Computed values

[DFT (r2SCAN)] La3YO6 (Cm): formation energy = -3.77 eV per atom
[DFT (PBEsol)] TiTaWSi₆ (P2, #3), -3% [001] uniaxial strain: volume = 13.5 Å³ per atom
[DFT (PBEsol)] TiTaC₂ (P4/mmm, #123): lowest optical phonon at the zone centre (negative if imaginary) = 241.4 cm⁻¹
[DFT (PBE)] MgLaScO₄ (I4mm, #107), under 8 GPa: volume = 12.0 Å³ per atom
[PET-OMat-S (machine-learned potential)] rhombohedral BTO, uniaxial ε_[0001] = +2%, ε_⊥ = 0: energy relative to the unstrained cell = 3.008 meV/atom, uniaxial stress, positive in tension = 3.447 GPa
[DFT (r2SCAN)] fluorite-type PtGa₂ (Fm3̄m, #225): volume = 17.4 Å³ per atom; vs expt.: volume 17.21 Å³/atom (diffraction)
[DFT (PBE)] KHSO4 (P21/c) (remark: doubtful: it includes the strain energy of another functional's geometry): formation energy = -1.52 eV per atom; vs expt.: KHSO4 (Pbca): formation enthalpy -1160.6 kJ/mol (298.15 K)
[DFT (PBE)] ScAlN2 (R-3m) (remark: without LO-TO splitting): highest zone-center phonon = 669 cm⁻¹
[DFT (r2SCAN)] Cr3Co3Ir2 (P-6m2), -0.8% biaxial strain in the (0001) plane: density of states within about 0.2 eV of the Fermi level = 1.015 states/eV per atom, energy relative to the unstrained cell = 2.976 meV/atom, mean in-plane stress, positive in tension = -5.283 GPa
[DFT (PBEsol)] K4PtPdC4 (P-3m1): volume = 23.4 Å³ per atom
[DFT (PBE)] La₂ScTiO₆ (P4/mmm, #123): formation energy = -3.26 eV per atom
[DFT (PBE)] Li₂FeSe₃ (Cm, #8): magnetic moment = 0.00 μB per atom
[DFT (PBE)] Sb₄Se₃Te₃, two-dimensional structure, uniaxial strain ε_xx = +0.75%, x ∥ shortest lattice vector: lattice constant a = 4.225 Å, lattice constant b = 7.245 Å, mean distance to the nearest neighbour = 2.913 Å, height between the outermost atoms = 7.260 Å, shortest distance from Sb to its first shell of neighbours = 2.806 Å, longest distance from Sb to its first shell of neighbours = 3.159 Å
[PBEsol+U] HfZr₂TiO₈ (P2, #3) (remark: doubtful): hole mass (harmonic mean over directions) = 2.916 m_e
[PBE+D4] InTe (indium monotelluride), two-dimensional structure, constrained to the InSe lattice (remark: without LO-TO splitting): highest zone-center phonon = 223 cm⁻¹
[MACE-MPA-0 (machine-learned potential)] InGaAlSb3 (P3m1), +3.6% uniaxial strain along [11-20]: lowest optical phonon at the zone centre (negative if imaginary) = 38.00 cm⁻¹
[DFT (LDA)] La2MnSb4 (P-4m2), +5.4% shear strain between [100] and [001]: density of states within about 0.4 eV of the Fermi level = 0.439 states/eV per atom, largest spin moment on one atom = 3.575 μB
[HSE06+D3(BJ)-ATM] Mg₄As₂Te (P6̄m2, #187), constrained to the Mg₄As₂Se lattice: calculated band gap = 1.56 eV
[DFT (PBE)] YAlO3 (R32), on the lattice of ScAlO3 (remark: doubtful): hole mass (harmonic mean over directions) = 1.596 m_e
[PBE+U] Tl₄TiCrO₆ (C2/c, #15): magnetic moment = 0.25 μB per atom
[rev-vdW-DF2] h-boron nitride, ε_biax = -1% in the (0001) plane: strain normal to the (0001) plane = -0.160 %
[DFT (LDA)] HgAg₃ (Pm3̄m, #221), constrained to the HgTi₃ lattice: calculated band gap = 0.00 eV
[r2SCAN+rVV10] WMoS₄ (R3m, #160): hole mass (harmonic mean over directions) = 0.628 m_e
[DFT (r2SCAN)] calcite-type vanadium borate (R3̄c, #167): volume = 9.0 Å³ per atom; vs expt.: volume 8.64 Å³/atom (diffraction)
[DFT (PBEsol)] CdHgS₂ (P3m1, #156), -1% [0001] uniaxial strain: volume = 25.1 Å³ per atom
[DFT (PBEsol)] GaBPSb (Pmm2, #25): lowest optical phonon at the zone centre (negative if imaginary) = 98.54 cm⁻¹
[DFT (PBEsol)] TiIr₂PdSi₄ (Pm, #6), constrained to the TiIr₂NiSi₄ lattice: mean distance to the nearest neighbour = 2.421 Å, mean distance from the Pd site to its 6 nearest neighbours = 2.519 Å
[HSE06@PBE] Ga₈Te₂Se₅S (P3m1, #156), -1.5% [112̄0] uniaxial strain: calculated smallest direct gap = 0.917 eV
[DFT (PBE)] HgTe (mercuric telluride) (P3₂21, #154), ε_biax = +1% in the (0001) plane: volume = 34.3 Å³ per atom; vs expt.: unstrained HgTe (F-43m): volume 33.70 Å³/atom (diffraction)
[PBE+D3] wurtzite aluminum arsenide (P6₃mc, #186): lowest optical phonon at the zone centre (negative if imaginary) = 70.20 cm⁻¹
[PBE+U] BaGd₂MnO₅ (P4/mbm, #127): formation energy = -3.13 eV per atom
[DFT (PBE)] Ir2Co3Al5 (P-6m2): density of states within about 0.2 eV of the Fermi level = 0.976 states/eV per atom, spin polarisation near the Fermi level = -2.16 %, largest spin moment on one atom = 1.788 μB